PbCaH4 [P-6m2, hexagonal] / PET-MAD-S 1.6 (machine-learned potential) (remark: doubtful: it relaxed to a cell whose proportions differ from the given one's by over 8%) / E_f 0.0 eV per atom
Ti3ZrSi3Ge [Pm, monoclinic] / PET-OMAD-S (machine-learned potential) / E_f -0.8 eV per atom
PbGeSeS3 [P1, triclinic] / DFT (PBE) / E_f -0.2 eV per atom
TaCo2 [Fd-3m] / DFT (PBEsol) / E_f -0.3 eV per atom
ZrW2TaS8 [Pmm2, orthorhombic] / rev-vdW-DF2 (remark: doubtful: it includes the strain energy of another functional's geometry) / E_f -1.1 eV per atom
In3Li5O4 [C2/m] / DFT (PBE) / E_f -1.2 eV per atom
NbScSr2O6 [C2/c, monoclinic] / SevenNet-l3i5+D3(BJ) (machine-learned potential) / E_f -3.2 eV per atom
wurtzite CdS [P63mc, hexagonal] / DFT (PBE) / E_f -0.6 eV per atom; vs observed: formation enthalpy -144 kJ/mol (298 K)
GaCr3 [Pm-3n, cubic] / PET-OMat-S (machine-learned potential) / E_f 0.0 eV per atom; vs observed: formation enthalpy -47.2 kJ/mol (powder, 298 K, direct synthesis calorimetry)
TaCrN2 [P4/mmm, tetragonal], ferromagnetic order / DFT (PBE) / E_f -0.7 eV per atom
NbTaK2O6 [Fm-3m, cubic] / DFT (LDA) (remark: doubtful: it includes the strain energy of another functional's geometry) / E_f -3.0 eV per atom
NiMo [P4/mmm, tetragonal] / DFT (r2SCAN) / E_f 0.0 eV per atom
Cu2SnCdS4 [C2, monoclinic] / PBE+D3(BJ) (remark: doubtful) / E_f -0.3 eV per atom
Al3Cu2Pt [P4/mmm, tetragonal] / DFT (PBEsol) / E_f -0.5 eV per atom
GaInSeTe [Fmmm, orthorhombic] / DFT (PBE) (remark: doubtful: it includes the strain energy of another functional's geometry) / E_f -0.4 eV per atom
V2Ti4Ca2O13 [C2/m, monoclinic] / PBE+U / E_f -3.2 eV per atom